Formula	Space group	System	experiment	Functional	Remark	Result
Au3In2Ag	C2/m	-	-	PBEsol	-	formation enthalpy -0.07 eV per atom
In4AlP2Sb3	R3m	-	-	revTPSS	-	computed band-gap energy 0.00 eV
LaSn2NbO6	P4/mmm	-	-	PBEsol	-	volume 16.1 Å^3/atom
SbO2	P42/mnm	-	SbO2 (phase not stated): density 6.643 g/cm³ (powder, specific gravity, heated for 42 h)	r2SCAN	-	volumetric mass density 6.311 g cm⁻³; mean distance to the closest neighbouring atom 2.126 Å; length of lattice vector a 4.917 Å; cell length c 3.347 Å; shortest distance between antimony and a neighbouring atom 2.126 Å
rock-salt yttrium nitride	-	uniaxial [110] strain of -0.8%	-	PBE	-	lowest optical-branch frequency at the BZ center (negative for an imaginary mode) 157.4 cm⁻¹
HfNbCN	P4/mmm	cell parameters taken from TiNbCN	-	PBE	-	average DOS within approximately ±0.2 eV of the Fermi level 0.303 states/eV per atom; average band velocity magnitude at EF 8.985 10⁵ m/s
10H-zinc sulfide	-	uniaxial [0001] strain of +1.2%	unstrained ZnS (10-layer polytype, P63mc): volume 19.76 Å³/atom (diffraction)	SevenNet-0 (machine-learned potential)	-	volume 20.4 Å^3/atom
TiV	I41/amd	cell parameters taken from TiNb	-	PBE	-	average DOS within approximately ±0.2 eV of the Fermi level 1.994 states/eV per atom; spin polarization near the Fermi level -20.55 %; largest local magnetic moment (spin contribution) 1.040 μ_B
Li2InAl	Fm-3m	-	-	PBE	-	B0 38 GPa
Ca5Mn4O12	P-62m	-	-	r2SCAN	-	largest local magnetic moment (spin contribution) 4.420 μ_B
Cs2AgCrCl6	P-3m1	uniaxial [11-20] strain of +1%	-	HSE06	-	computed band-gap energy 3.09 eV
CdZnSSe	Pmm2	-	-	PBE	-	length of lattice vector a 4.075 Å; lattice parameter b 4.123 Å; cell length c 5.885 Å; volumetric mass density 4.850 g cm⁻³; mean distance to the closest neighbouring atom 2.463 Å; d_min(S–first shell) 2.399 Å
tausonite (strontium titanate)	-	uniaxial [111] strain of -0.8%	unstrained SrTiO3 (Pm-3m): volume 11.91 Å³/atom (diffraction)	PBEsol	-	volume 11.8 Å^3/atom
InGaSeS	P3m1	under an applied pressure of 1 GPa	-	PBE+D3(BJ)	-	directionally averaged hole effective mass (harmonic mean) 0.203 m0
CaMgTe2	P3m1	+2.4% biaxial strain in the (0001) plane	-	PBEsol	-	computed band-gap energy 2.00 eV
ZrSi2CGe2	Cm	-	-	PET-OMAD-S (machine-learned potential)	-	G_Hill 26.26 GPa; VRH Young's modulus 72.44 GPa; νH 0.379; polycrystalline longitudinal sound velocity 5.330 km s⁻¹; speed of sound (shear waves, polycrystal) 2.349 km s⁻¹; elastic Debye temperature θD 302.8 K
2H-tungsten diselenide	-	(0001) in-plane biaxial strain of +1.2%	unstrained WSe2 (P63/mmc): volume 20.15 Å³/atom (diffraction)	LDA	-	volume 19.8 Å^3/atom
Sr2HfZrO6	I4/m	-	-	PBE	-	volume 14.1 Å^3/atom
LaBiAl2O6	P42/mcm	-	-	PBEsol	-	electron effective mass 0.45 m0
PtCo3Si4	Amm2	-	-	MACE-MPA-0 (machine-learned potential)	-	volume 12.0 Å^3/atom
BAl2N3	P3m1	under an applied pressure of 12 GPa	-	WC	-	computed band-gap energy 2.98 eV
rhodium aluminide	P3m1	-	RhAl (Pm-3m): formation enthalpy -212.7 kJ/mol (powder, direct synthesis calorimetry)	PBE	doubtful: it includes the strain energy of another functional's geometry	formation enthalpy -0.37 eV per atom
HfZrTiGeO8	I-4	+1.5% uniaxial strain along [001], other dimensions held	-	optB88-vdW	-	computed band-gap energy 3.15 eV
ZrPtSe4	P2/m	-	-	r2SCAN+D3(BJ)	-	volume 23.4 Å^3/atom